| Formula | Space group | Case | Functional | Result | observed |
|---|---|---|---|---|---|
| SnCa | P4/mmm, tetragonal | - | PBEsol | formation energy -0.7 eV per atom | SnCa (Cmcm): formation enthalpy = -38 kcal/mol (298 K) |
| cristobalite-type BPO4 | I-4 | - | PBEsol, at 300 K with vibrations | vibrationally corrected PBEsol equilibrium volume at room temperature 10.81 Å³ per atom | volume = 10.38 Å³/atom (diffraction) |
| Cu3LiO2 | R-3m, rhombohedral | - | HSE06 | calculated smallest direct band-gap energy Eg,dir 2.62 eV; calculated density 4.98 g/cm3 | - |
| SrTl4S3 | I4/mcm, tetragonal | - | r2SCAN | calculated density 7.62 g/cm3; crystal binding energy relative to isolated atoms 3.22 eV per atom | - |
| KAs8 | P-3m1, trigonal | - | r²SCAN, for the best-conducting or the mean polarisation | lowest plasmon energy ħω_p (highest-conductivity or averaged polarization) 15.94 eV | - |
| orthorhombic arsenic pentoxide | - | gap: G0W0, wavelength: 230, thickness: 500 | an independent-particle absorption spectrum (r²SCAN, shifted to G0W0's gap) | calculated optical absorption edge minus bandgap 0.86 eV; RI at 230 nm 1.98; optical anisotropy Δn (230 nm) 0.010 | - |
| AlB2-type magnesium diboride | - | - | r2SCAN | calculated density 2.66 g/cm3; D(EF) 0.22 per eV per atom | density = 2.62 g/cm³ (AlB2 type, powder, directly measured) |
| LiZrS2 | R-3m | - | r2SCAN | net magnetization 0.0 μ_B/atom | - |